HSE03 run on K2SnI6 (space group #14) finished: calculated bandgap energy = 1.49 eV
HSE run on LuVO3 perovskite, at a pressure of 15 GPa (remark: doubtful) finished: calculated bandgap energy = 2.19 eV
HSE run on Cu2Sn (space group #194) finished: calculated bandgap energy = 0.00 eV
EV93 run on BaAg2SiTeS2Se (space group #1) finished: calculated bandgap energy = 0.96 eV
r²SCAN run on SbGaSe2Te (space group #160), at a pressure of 4 GPa finished: calculated bandgap energy = 0.00 eV
GGA-PBEsol run on Zn2GeAs3 (space group #8) (remark: doubtful: it relaxed to a cell whose proportions differ from the given one's by over 8%) finished: calculated bandgap energy = 0.00 eV
vdW-DF-cx run on AlB2-type chromium diboride (space group #191), +1.5% (0001) biaxial strain finished: calculated bandgap energy = 0.00 eV [expt.: unstrained CrB2 (P6/mmm): band gap = 0 eV (a metal, no gap)]
HSE run on LuScGa2O6 (space group #147) finished: calculated bandgap energy = 4.53 eV
DD-RSH-CAM run on ordered Sr0.5Ca0.5F2 (space group #123), -1% (001) biaxial strain finished: calculated bandgap energy = 13.18 eV
HSE run on stannite Cu2CdSnSe4 (space group I-42m), -3% uniaxial strain along [100] finished: calculated bandgap energy = 0.59 eV [expt.: unstrained Cu2CdSnSe4 (I-42m): band gap = 0.96 eV]
rev-vdW-DF2 run on YAgSTe (space group #166), keeping the YAuSTe lattice finished: calculated bandgap energy = 0.70 eV
r2SCAN0 run on CsSnSb (space group #186) finished: calculated bandgap energy = 1.15 eV